Simulation summary

PtPoTe (space group P-3m1)
functional: r2SCAN+rVV10
volume: 26.2 Å³/atom

PtCs₂S₂ (space group Immm)
functional: r2SCAN+rVV10
formation energy: -1.12 eV/atom

CaCu2P2 (space group I4/mmm)
functional: r2SCAN
width of the hyperbolic range of photon energy: 0.05 eV
chroma C*: 4
lightness L*: 73
redness a*: -2
yellowness b*: 3
least plasma energy over polarisations: 2.85 eV

Zn2InO2(BO3) (space group Pbam)
functional: r2SCAN
computed band gap: 2.66 eV

Th₂CN (space group I4₁/amd)
functional: r2SCAN
net magnetic moment: 0.00 μB/atom

PbGeF₆ (space group R3̄)
functional: perturbation theory for the dielectric response (r2SCAN)
electronic permittivity behind the polarons: 2.77

RbTa2O2Cl4 (space group Pmm2)
functional: r2SCAN+rVV10
width of the clear window above the lowest plasmon: 2.46 eV
width of the hyperbolic range of photon energy: 1.68 eV
chroma C*: 39
lightness L*: 43
redness a*: 39
yellowness b*: -1

AuKS₂ (space group P4/mbm)
functional: G0W0@r2SCAN, before the exciton
computed band gap by G0W0, before the exciton: 2.32 eV

sodium zirconate (Na₂ZrO₃) (space group C2/m)
functional: r2SCAN, of the electrons alone, at long wavelengths
birefringence: 0.196
refractive index: 1.840
measured: Na2ZrO3 (C2/c): refractive index = 1.72 (at 589 nm, least principal value)

AlBe₂Cu₂Y (space group Cmmm)
functional: r2SCAN
phonon-limited resistivity at 300 K: 13.9 μΩ cm

sodium tetrafluoroaluminate (NaAlF₄) (space group P2₁/c)
functional: r2SCAN
density: 3.06 g/cm³
energy above competing phases: 11 meV/atom
cohesive energy: 4.97 eV/atom

bismuth titanate (Bi₄Ti₃O₁₂) (space group Cc)
functional: r2SCAN
volume: 12.9 Å³/atom
measured: Bi4Ti3O12 (Fmmm): volume = 12.97 Å³/atom (diffraction)